Calculated properties

Within BEEF-vdW, cubic MoNiAl<sub>2</sub> (Fm-3m) (remark: without LO-TO splitting) is found to have a highest Γ-point phonon frequency of 318 cm⁻¹.
infinite-layer CaFeO<sub>2</sub> (P4/mmm) was studied in MACE-MPA-0 (machine-learned potential) (remark: without LO-TO splitting), where its highest Γ-point phonon frequency equals 436 cm⁻¹.
Within BEEF-vdW, trigonal Ti<sub>2</sub>CN<sub>4</sub> (P-3m1) (remark: without LO-TO splitting) is found to have a highest Γ-point phonon frequency of 2068 cm⁻¹.
Within PBEsol, CsNO3 (Pmmn) (+1% biaxial strain in the (100) plane) (remark: without LO-TO splitting) is found to have a highest Γ-point phonon frequency of 1389 cm⁻¹.
monteponite (cadmium oxide) (biaxially strained by -1.6% in the (001) plane) was studied in r2SCAN (remark: without LO-TO splitting), where its highest Γ-point phonon frequency equals 307 cm⁻¹. Measurements on unstrained CdO (rocksalt, Fm-3m) find a highest zone-centre phonon of 262 cm⁻¹ (infrared measurements).
tetragonal zinc tin antimonide (ZnSnSb<sub>2</sub>) (I-42d) (biaxially strained by +0.75% in the (110) plane) was studied in PBEsol (remark: without LO-TO splitting), where its highest Γ-point phonon frequency equals 200 cm⁻¹.
Within EAM (force field), TaMo8 (I4/mmm) (+1.5% shear strain between [001] and [100]) (remark: without LO-TO splitting) is found to have a highest Γ-point phonon frequency of 252 cm⁻¹.
Within r2SCAN, TaNb5Fe2 (I4/mmm) (remark: without LO-TO splitting) is found to have a highest Γ-point phonon frequency of 240 cm⁻¹.
Within PBEsol, orthorhombic In<sub>2</sub>AlBAs<sub>4</sub> (Amm2) (with the lattice vectors of In<sub>2</sub>AlBP<sub>4</sub>) (remark: without LO-TO splitting) is found to have a highest Γ-point phonon frequency of 616 cm⁻¹.
Within HSE06, BaHfBi2 (R-3m) (+2% biaxial strain in the (0001) plane, other dimensions held) (remark: without LO-TO splitting) is found to have a highest Γ-point phonon frequency of 120 cm⁻¹.
orthorhombic TiHfNbC<sub>3</sub> (Imm2) was studied in PET-OMAD-S (machine-learned potential) (remark: without LO-TO splitting), where its highest Γ-point phonon frequency equals 665 cm⁻¹.
hexagonal zirconium dialuminide (ZrAl<sub>2</sub>) (P6/mmm) was studied in CHGNet 0.3.0 (machine-learned potential) (remark: without LO-TO splitting), where its highest Γ-point phonon frequency equals 289 cm⁻¹.
Within PBEsol, tetragonal AgCu<sub>2</sub>I<sub>4</sub> (I-4) (remark: without LO-TO splitting) is found to have a highest Γ-point phonon frequency of 175 cm⁻¹.
monoclinic VBiO<sub>5</sub> (C2/c) (biaxially strained by +0.75% in the (001) plane) was studied in PBEsol (remark: without LO-TO splitting), where its highest Γ-point phonon frequency equals 878 cm⁻¹.
Within optB88-vdW, cubic TiRhCuSn (F-43m) (remark: without LO-TO splitting) is found to have a highest Γ-point phonon frequency of 198 cm⁻¹.
orthorhombic ordered InTe<sub>0.5</sub>S<sub>0.5</sub> (Pmn2<sub>1</sub>) was studied in PET-OMAD-S (machine-learned potential) (remark: without LO-TO splitting), where its highest Γ-point phonon frequency equals 276 cm⁻¹.